Computed values

1. Na3SmBr6 (space group R-3), at 300 K: r2SCAN+rVV10 cubic forces at classical thermal displacements percent of harmonic 29, four phonon percent of heat carrying phonons scattering 19, tunnelling percent of conductivity 28
2. BaSr$_{3}$Ca$_{2}$Mo$_{2}$O$_{12}$ (space group R3m, rhombohedral), mobile electrons: HSE06 + SOC Seebeck coefficient at 600 K (doping 1e+18 per cm³) -707 μV/K, Seebeck coefficient at 600 K (doping 1e+19 per cm³) -509 μV/K, Seebeck coefficient at 600 K (doping 1e+20 per cm³) -313 μV/K, Seebeck coefficient at 600 K (doping 1e+21 per cm³) -131 μV/K
3. K2Be2Si6O15 (space group Cmc21): r²SCAN largest shear thickness coupling k2 2.4 %, largest clamped film e31f 0.30 C/m², largest harvesting figure 1.8 GPa
4. RbFeMo2O8 (space group P-3m1): r2SCAN+U magnetic moment 0.0 μB per atom
5. CaFe$_{3}$O(PO$_{4}$)$_{3}$ (space group P2$_{1}$/m, monoclinic): r2SCAN+U volume 12 Å³ per atom; vs observed: volume 11.91 Å³/atom (293 K, diffraction)
6. HfMo2 (space group Fd-3m): r²SCAN phonon energy below which half of the resistivity at 77 K lies 17 meV
7. fluorite-type SrCl2 (space group Fm-3m): r2SCAN+rVV10 volume 28 Å³ per atom; vs observed: volume 28.30 Å³/atom (diffraction)
8. 6H-TlNiF$_{3}$: r2SCAN+U and HSE06 highest polar longitudinal frequency 479 cm-1
9. SrGeS$_{2}$ (space group Pm, monoclinic), at 300 K: r²SCAN cubic forces at classical thermal displacements percent of harmonic 20, four phonon percent of heat carrying phonons scattering 7, tunnelling percent of conductivity 5
10. petedunnite (CaZnSi2O6) (space group C2/c), at 600 K: r²SCAN median free path (heat carriers) 4.3 nm, median speed (heat carriers) 3.5 km/s, median lifetime (heat carriers) 1.4 ps
11. ZnTiF$_{6}$ (space group R$\bar{3}$, rhombohedral): r²SCAN band edge's slope at 300 K (conduction edge at a fixed lattice) -0.95 meV/K, band edge's zero point shift (conduction edge at a fixed lattice) -739 meV, band edge's shift at 300 K (conduction edge at a fixed lattice) -909 meV
12. AgInTeS (space group Cc, monoclinic): r2SCAN+rVV10 vibrational free energy (50 K) 23 meV/atom, vibrational free energy (100 K) 16 meV/atom, vibrational free energy (200 K) -12 meV/atom, vibrational free energy (298 K) -51 meV/atom, vibrational free energy (600 K) -215 meV/atom, vibrational free energy (1000 K) -492 meV/atom
13. Li$_{4}$Be$_{3}$(PO$_{4}$)$_{3}$Br (space group P$\bar{4}$3n, cubic): r²SCAN largest longitudinal e 0.13 C/m², largest longitudinal d 1.2 pC/N, largest shear d 2.0 pC/N, size of hydrostatic d 0.0 pC/N, largest longitudinal g 25.6 mV m/N, largest thickness coupling k2 0.2 %
14. BaGe$_{2}$O$_{5}$ (space group Cmce, orthorhombic), at 600 K: r²SCAN median free path (heat carriers) 16 nm, median speed (heat carriers) 2.7 km/s, median lifetime (heat carriers) 4.9 ps
15. BiAlTeO$_{6}$ (space group P$\bar{3}$1c, trigonal), at 600 K: r²SCAN lattice thermal conductivity 3.4 W/(m K), isotopically pure lattice thermal conductivity 3.4 W/(m K), lattice thermal conductivity in 100 nm grains 2.8 W/(m K), lattice thermal diffusivity 1.1 mm²/s, isochoric heat capacity 3.04 MJ/(m³ K), heat capacity weighted anharmonic linewidth percent of frequency 2.7
16. KH$_{3}$F$_{4}$ (space group R$\bar{3}$c, rhombohedral), mobile electrons: r2SCAN + SOC highest power factor over relaxation time (300 K) 3.2 ×10¹⁰ W/(m K² s), highest power factor over relaxation time (600 K) 9.1 ×10¹⁰ W/(m K² s), highest power factor over relaxation time (900 K) 16 ×10¹⁰ W/(m K² s)